{"compound": "NbTa", "space_group": "P4/nmm, no. 129", "method": "DFT-r2SCAN", "volume [Å³ per atom]": 18}
{"compound": "C20H14F4O4", "space_group": "P-1, no. 2", "method": "rVV10", "volume [Å³ per atom]": 10, "experiment": "volume 10.13 Å³/atom (203 K, diffraction)"}
{"compound": "Pt4S3SeTe4", "space_group": "P3m1, no. 156", "method": "vdW-DF2", "volume [Å³ per atom]": 26}
{"compound": "2H-NbSe2", "space_group": "P63/mmc", "system": "+4.5% uniaxial strain along [1-100]", "method": "rVV10", "volume [Å³ per atom]": 24, "experiment": "unstrained NbSe2 (P63/mmc): volume 21.44 Å³/atom (diffraction)"}
{"compound": "CaO4V2", "space_group": "Fd-3m, no. 227", "method": "DFT-PBEsol", "volume [Å³ per atom]": 12, "experiment": "CaO4V2 (Pnma): volume 10.54 Å³/atom (diffraction)"}
{"compound": "Cd4HgTe6Zn", "space_group": "P1, no. 1", "method": "DFT-r2SCAN", "volume [Å³ per atom]": 34}
{"compound": "Al4Ni2PtW", "space_group": "R3m, no. 160", "system": "+1.5% uniaxial strain along [11-20]", "method": "EAM (force field)", "volume [Å³ per atom]": 15}
{"compound": "CGe3Pb2", "space_group": "P3m1, no. 156", "method": "DFT-PBEsol", "volume [Å³ per atom]": 24}